Computed values

| Crystal | Symmetry | System | Theory | Remark | Result | measured |
|---|---|---|---|---|---|---|
| C12H8AgN5O3 | C2 | - | LDA | doubtful | me* 2.58 m0 | - |
| S | P21/c | +1% biaxial strain parallel to (010) | PET-OMAD-S+D3(BJ) (machine-learned potential) | doubtful: it relaxed to a cell whose proportions differ from the given one's by over 8% | mean atomic volume 21 A^3/atom | unstrained S (P21/c): volume = 24.30 Å³/atom (diffraction) |
| Ba2Bi2Mg | Cmc21 | - | GGA-PBEsol | - | me* 0.09 m0 | - |
| In2S2Te | R3m | -2.25% strain applied along the [0001] axis | LDA | - | DOS near EF (about ±0.2 eV) 0.251 states/eV per atom | - |
| Ba2LaO6Ru | R-3 | - | TASK | - | calculated bandgap energy 1.3 eV | - |
| Sc2GeS4 | Fd-3m | on the lattice of Sc2GeSe4 | r²SCAN | - | Hill shear modulus 6.89 GPa; VRH Young's modulus 19.48 GPa; C11 61.00 GPa; C12 26.23 GPa; C44 3.28 GPa | - |
| Ru2CuAl4 | R-3m | - | r²SCAN | - | mean atomic volume 14 A^3/atom | - |
| BaHfS4Sr | Cmmm | - | SevenNet-0 (machine-learned potential) | - | highest zone-center phonon frequency of the computed cell 438.1 cm⁻¹; relative energy vs. I4mm ordering 0.241 meV atom⁻¹ | - |
| F6LiTa | P42/mcm | - | HSE | - | calculated bandgap energy 8.1 eV | - |
| As2In3Sb | Immm | +3% biaxial strain parallel to (001) | HSE | - | DOS near EF (about ±0.2 eV) 0.508 states/eV per atom; energy relative to the unstrained structure 10.99 meV atom⁻¹; average of the two in-plane principal stresses (tension taken as positive) 2.139 GPa | - |
| As2Sc3Se | P63/mmc | -3% strain applied along the [0001] axis | PET-OMat-S (machine-learned potential) | - | mean atomic volume 21 A^3/atom | - |
| InNiSe8Ti4 | F-43m | - | PET-OMat-S (machine-learned potential) | without LO-TO splitting | maximum zone-center phonon frequency (no LO-TO splitting) 302 cm⁻¹ | - |
| Ba2H2Se | I4/mmm | -0.8% strain applied along the [100] axis | r²SCAN | - | energy relative to the unstrained structure 0.416 meV atom⁻¹; uniaxial stress (tension positive) -0.578 GPa | - |
| pyrochlore O7Ru2Y2 | - | under uniaxial strain of -1.5% in the [001] direction, other dimensions fixed | r²SCAN | - | DOS near EF (about ±0.4 eV) 0.240 states/eV per atom; spin polarization near EF -93.80 %; largest local magnetic moment (spin contribution) 1.600 μ_B; energy relative to the unstrained structure 3.175 meV atom⁻¹; uniaxial stress (tension positive) -5.196 GPa | unstrained O7Ru2Y2 (cubic pyrochlore, Fd-3m): ordered moment = 1.36 μB (for Ru, neutron powder diffraction) |
| Pd8W | I4/mmm | - | GGA-PBEsol | - | bulk modulus B0 223 GPa | - |
| Cu2S4SiZn | Pc | -1% strain applied along the [100] axis | revPBE0 | - | calculated smallest direct gap 3.908 eV | unstrained Cu2S4SiZn (wurtz-stannite, Pmn21): smallest direct gap = 3.39 eV (single crystal, E perpendicular to c, extrapolated to 0 K, piezoreflectance) |
| LuTaSe4 | P2/c | at 2 GPa | r²SCAN | - | calculated smallest direct gap 0.852 eV | - |
| Fe5BPb2 | I4/mcm | - | GGA-PBEsol | doubtful: it relaxed to a cell whose proportions differ from the given one's by over 8% | mean atomic volume 14 A^3/atom | - |
| As6O12W | R-3 | - | HSE | - | calculated smallest direct gap 3.806 eV | - |
| BaCoO6Sc | P312 | - | MACE-MPA-0 (machine-learned potential) | without LO-TO splitting | maximum zone-center phonon frequency (no LO-TO splitting) 606 cm⁻¹ | - |
| IrPtSr2 | R3m | - | optB86b-vdW | doubtful: it includes the strain energy of another functional's geometry | E_f -0.4 eV/atom | - |
| CrPd5Te | P4/mmm | - | MACE-MPA-0 (machine-learned potential) | - | E_f -0.1 eV/atom | - |
| Cs2InCrBr6 | Fm-3m | - | PBEsol+DMFT | not the ground state | largest lasting magnetic moment of any d shell in the paramagnetic regime 3.313 μ_B; maximum instantaneous local moment of a d shell 3.482 μ_B | - |
| WFe2Ni | P4/mmm | -1.6% biaxial strain in the (001) plane | r²SCAN | - | DOS near EF (about ±0.2 eV) 0.519 states/eV per atom; mean magnitude of the group velocity on the Fermi surface 3.752 10⁵ m/s; spin polarization near EF -33.68 %; largest local magnetic moment (spin contribution) 1.735 μ_B; orbital contribution to the magnetic moment of the most magnetic element 0.040 μ_B; energy relative to the unstrained structure 6.953 meV atom⁻¹ | - |
| Ga6InP4Sb3 | Cm | +1% strain applied along the [010] axis | GGA-PBEsol | - | mean atomic volume 24 A^3/atom | - |
| Fe5Ni4Si3 | C2/m | - | SevenNet-0 (machine-learned potential) | doubtful: it relaxed to a cell whose proportions differ from the given one's by over 8% | mean atomic volume 11 A^3/atom | - |
| Hf2In4O12Si | P1 | - | PET-MAD-S 1.6 (machine-learned potential) | - | bulk modulus B0 190 GPa | - |
| BFe | Cmcm | - | GGA-PBEsol | - | mean atomic volume 8 A^3/atom | BFe (Pnma): volume = 8.23 Å³/atom (300 K, diffraction) |
| C4H10Br2CuN10 | P-1 | - | r2SCAN+D3(BJ) | doubtful | me* 6.28 m0 | - |
| CaO6Y2Zr | R3 | - | HSE | doubtful | harmonic average of the effective mass of holes over crystal directions 2.610 m0 | - |
| Al2Pd5U | I4/mmm | +2.25% biaxial strain parallel to (110) | PBEsol+SOC | - | total magnetic moment per atom 0.2 Bohr magnetons per atom | - |
| Mg5NbO6 | C2/m | - | r²SCAN | doubtful: a missing or small moment may come from starting with too little spin, or none | mean atomic volume 10 A^3/atom | - |